DFT results

When monoclinic potassium silver titanium sulfide (K₂Ag₂TiS₄) in No. 5 is calculated with r2SCAN meta-GGA, the mean atomic volume is 25.9 Å³ per atom.
When Au2NiSn in P4/mmm is calculated with r2SCAN meta-GGA, the mean atomic volume is 16.8 Å³ per atom.
We ran SCAN+rVV10 on hexagonal yttrium iron nitride (YFe₂N₆) in No. 191 and found that its formation enthalpy is -0.14 eV per atom.
We ran DFT (PBEsol) on TiCr5Tl2 in P-4m2 and found that its mean atomic volume is 14.3 Å³ per atom.
We ran HSE06 hybrid DFT on cubic Mn-Ni-Sn compound MnNiSn in No. 216 and found that its D(E) averaged from about 0.2 eV below to about 0.2 eV above EF is 0.440 states/eV per atom, its spin polarisation near the Fermi level is -19.57 % and its maximum local spin moment is 4.110 Bohr magnetons.
We ran SOGGA on tetragonal Co-Cu-Al compound CoCu₆Al in No. 123 and found that its net magnetization is 0.00 μB per atom.
When MnVSe3 in P21/m (+2.25% biaxial strain in the (001) plane, other dimensions held) is calculated with HSE12s, the computed energy gap is 0.00 eV.
We ran GAM on monoclinic Ir-Ni-Cu compound Ir₃Ni₃Cu in No. 8 (remark: doubtful: it includes the strain energy of another functional's geometry) and found that its formation enthalpy is 0.12 eV per atom.
When hexagonal W-Ni compound WNi₇ in No. 187 is calculated with EAM (force field) (remark: without LO-TO splitting), the top zone-centre optical mode is 310 cm^-1.
We ran r2SCAN meta-GGA on CuFeS2 in P-4m2 (remark: doubtful) and found that its ρ_calc is 4.681 g cm⁻³, its mean nearest-neighbor separation is 2.167 Å, its unit-cell edge length a is 3.616 Å, its unit-cell edge length c is 4.978 Å and its average Fe-site bond length (4 nearest neighbors) is 2.137 Å. In experiments on it, a = 3.727, c = 5.194 Å (diffraction). In experiments on CuFeS2 (chalcopyrite, I-42d), the density is 4.2 g/cm³ (approximate).
When SrCa2WN4 in Pmn21 is calculated with r²SCANh, the computed Eg (direct) is 3.692 eV and the median optical transition energy E_med is 7.236 eV.
We ran DFT (PBEsol) on trigonal molybdenum iridium nickel silicide (Mo₃Ir₂NiSi₃) in No. 156 and found that its formation enthalpy is 0.00 eV per atom.
When trigonal NbSn₂S₂Se₄ in No. 156 is calculated with DFT-LDA, the D(E) averaged from about 0.2 eV below to about 0.2 eV above EF is 0.599 states/eV per atom.
We ran DFT (PBEsol) on tetragonal Hf-Rh-Ru compound Hf₅RhRu₄ in No. 123 (under biaxial strain of -2% in the (001) plane) and found that its computed energy gap is 0.00 eV.
When monoclinic nickel bismuth fluoride (NiBiF₅) in No. 15 (↑↓↑↓ spin order) is calculated with LDA+U, the maximum local spin moment is 1.701 Bohr magnetons and the energy relative to the FM-initialized state is -15.93 meV per Ni atom.
We ran vdW-DF2 on InAl5PSb5 in P3m1 and found that its elastic stiffness coefficient c44 is 22.72 GPa, its VRH Poisson's ratio is 0.244, its empirically estimated Vickers hardness is 3.809 GPa, its vL (polycrystal) is 4.365 km s⁻¹, its polycrystalline shear wave velocity is 2.541 km s⁻¹ and its elastic Debye temperature θD is 265.7 K.
We ran MS-PBEl on hexagonal bismuth titanium oxide (BiTiO₃) in No. 194 and found that its D(E) averaged from about 0.2 eV below to about 0.2 eV above EF is 0.491 states/eV per atom.
When tetragonal Fe₂Mg₂OTe₃ in No. 115 (↑↑↓↓ spin order) is calculated with N12, the net magnetization is 0.00 μB per atom.
We ran HSE06 hybrid DFT on BaLa2Nb2O9 in I4/mmm (+1% uniaxial strain along [100]) and found that its mean atomic volume is 14.2 Å³ per atom.
We ran r²SCAN+D3(BJ) on monoclinic C₂₂H₁₄N₂ in No. 14 (1 GPa) and found that its frequency of the lowest Γ-point optical mode (negative values denote imaginary frequencies) is 45.49 cm^-1.
When CsScTe2 in P63/mmc is calculated with r2SCAN meta-GGA, the hole conductivity effective mass (directional harmonic mean) is 0.383 m₀, the G_VRH is 18.61 GPa, the modulus of elasticity (Hill average) is 46.67 GPa, the elastic stiffness coefficient c11 is 52.73 GPa and the elastic stiffness coefficient c12 is 19.69 GPa.
We ran SevenNet-0 (machine-learned potential) on trigonal calcium lanthanum selenide (CaLa₂Se₃) in No. 164 (remark: without LO-TO splitting) and found that its top zone-centre optical mode is 172 cm^-1.
When monoclinic calcium hafnium platinum oxide (Ca₄HfPtO₈) in No. 10 (under biaxial strain of -3% in the (010) plane) is calculated with r2SCAN meta-GGA, the mean atomic volume is 12.3 Å³ per atom.
We ran r2SCAN meta-GGA on tetragonal LaY₂Co₂B₂O₃ in No. 139 (under biaxial strain of -0.5% in the (001) plane) and found that its εzz (z normal to the (001) plane) is 0.583 %.